Computed values

BaSrZrNbO$_6$ (space group P4mm, tetragonal) | PET-OMAD-S (machine-learned potential) | cell volume per atom: 14 Å^3/atom
cubic cesium lead bromide | DFT (PBEsol) | cell volume per atom: 41 Å^3/atom; vs observed: volume 40.45 Å³/atom (diffraction)
B1 tantalum carbide | DFT-LDA | cell volume per atom: 11 Å^3/atom; vs observed: volume 11.04 Å³/atom (diffraction)
BeZn$_2$S$_2$Se (space group P3m1, trigonal) | r2SCAN meta-GGA | cell volume per atom: 19 Å^3/atom
Ga$_2$Al$_5$As$_7$ (space group C2, monoclinic), C2 order with 48% unlike pairs | DFT (PBEsol) | cell volume per atom: 23 Å^3/atom
NbSiC$_2$ (space group P6$_3$mc, hexagonal) | MACE-MPA-0 (machine-learned potential) | cell volume per atom: 13 Å^3/atom
SnSi$_3$ (space group R3m, rhombohedral), +1.5% biaxial strain in the (0001) plane | GFN1-xTB (tight binding) | cell volume per atom: 25 Å^3/atom
RuMnO$_4$ (space group Cmmm, orthorhombic) | DFT (PBEsol) (remark: doubtful) | cell volume per atom: 10 Å^3/atom